First-principles data

Crystal	Space group	Case	measured	Theory	Remark	Result
Heusler ScCu$_{2}$In	Fm$\bar{3}$m, No. 225	-	-	PBE	-	DOS within ~0.4 eV of E$_{F}$ 0.355 states/eV per atom
RbBSe$_{3}$	P2$_{1}$/c, No. 14	-	-	r2SCAN	-	mean Se NN distance 2.061 angstrom
LiGeTaO$_{5}$	C2/c, No. 15	Na-on-Li substitution, site fraction 1/4	-	HSE06@PBE	-	calculated max. energy gap near E$_{F}$ 5.747 eV; calculated highest occupied to lowest unoccupied eigenvalue gap 5.747 eV
Ga$_{2}$B$_{2}$Sb$_{3}$P	Fmm2, No. 42	-	-	PBE	-	E$_{form}$ 0.18 eV atom⁻¹
MgZnGe$_{2}$O$_{6}$	R3, No. 146	-	-	SevenNet-0 (machine-learned potential)	-	G$_{VRH}$ 65.90 GPa; VRH Young's modulus 174.3 GPa; C11 316.7 GPa; C12 140.4 GPa; C13 85.06 GPa; C33 246.6 GPa
CuFeCl$_{4}$	C2/m, No. 12	two-dimensional structure, number of layers: 1	-	LDA	-	DOS within ~0.2 eV of E$_{F}$ 0.599 states/eV per atom; degree of spin polarisation around E$_{F}$ -86.08 %; largest on-site spin moment 3.574 μ_B
Al$_{5}$As$_{4}$Sb	I$\bar{4}$m2, No. 119	neutral interstitial Sb, periodic cell with 30 atoms	-	PBE	-	calculated highest occupied to lowest unoccupied eigenvalue gap 0.000 eV
PtNi$_{3}$(001) slab	C2/c, No. 15	film thickness 3.7 Å	-	PBE	-	work function φ 5.19 eV
rock salt ScN	Fm$\bar{3}$m, No. 225	-	volume 10.94 Å³/atom (diffraction)	PBE	-	mean atomic volume 11.5 Å³/atom
Cd$_{2}$HgSeTe$_{2}$	P3m1, No. 156	-	-	HSE06	-	calculated max. energy gap near E$_{F}$ 0.558 eV; calculated highest occupied to lowest unoccupied eigenvalue gap 0.558 eV
Mg2SnSiN4	I-4	-	-	PBEsol	-	a 4.711 angstrom; lattice parameter c 8.798 angstrom; ρ$_{calc}$ 4.277 g/cm3; ⟨d$_{NN}$⟩ 1.885 angstrom; minimum distance between any two atoms 1.765 angstrom
GaAlNP(11$\bar{2}$0) slab	P3m1, No. 156	film thickness 6.9 Å	-	r2SCAN	doubtful: it includes the strain energy of another functional's geometry	γ$_{surf}$ 0.40 J/m²
SnSi$_{4}$C$_{3}$Ge$_{2}$	Cm, No. 8	-	-	PBE	-	a 6.061 angstrom; lattice parameter b 3.498 angstrom; lattice parameter c 14.97 angstrom
Ru5Pt3	C2	-	-	PBEsol	-	DOS within ~0.4 eV of E$_{F}$ 1.075 states/eV per atom
Ru$_{2}$PtNi(010) slab	Cm, No. 8	film thickness 5.3 Å	-	PBEsol	-	DOS within ~0.2 eV of E$_{F}$ 1.545 states/eV per atom
Sn$_{8}$TeS$_{3}$Se$_{4}$	-	two-dimensional structure	-	HSE06@PBE	-	calculated band gap 1.08 eV
β-Ge$_{3}$N$_{4}$(0001) slab	-	film thickness 4.6 Å	-	LDA	doubtful: it includes the strain energy of another functional's geometry	γ$_{surf}$ 2.40 J/m²
MoSTe	P$\bar{3}$m1, No. 164	two-dimensional structure, 2-layer	-	vdW-DF-cx	-	CBM depth below vacuum 5.00 eV
MgGeO$_{3}$(001) slab	C2/m, No. 12	film thickness 5.9 Å	-	LDA	doubtful: it includes the strain energy of another functional's geometry	γ$_{surf}$ 1.13 J/m²
W$_{2}$MoGe$_{2}$Si$_{4}$	Cm, No. 8	Zn-on-Si substitution (next to 2 Ge, 3 Mo, 3 Si and 2 W), site fraction 1/12	-	PBEsol	-	ΔE$_{sub}$ 1.09 eV
ScInN$_{2}$	P$\bar{3}$m1, No. 164	Ge-on-In substitution (site 2 of 2), site fraction 1/9	-	PET-OMat-S (machine-learned potential)	-	ΔE$_{sub}$ 0.32 eV
Ta2NbC3	Immm	(001) surface, 14.3 Å film	-	RPBE	-	work function φ 3.70 eV
wurtzite CdTe	P63mc	(11-20) surface, 9.2 Å film	CdTe (P63mc): band gap 1.47 eV (film, UV-Vis absorption)	PBE+D3(BJ)	-	calculated lowest direct band-gap energy E$_{dir}$ 1.693 eV
GaAs(110) slab	-	film thickness 6.0 Å	ionisation energy 5.4 eV (single crystal, (110) face, cleaved surface, photoelectric yield spectra)	PBEsol	-	ionization potential 5.00 eV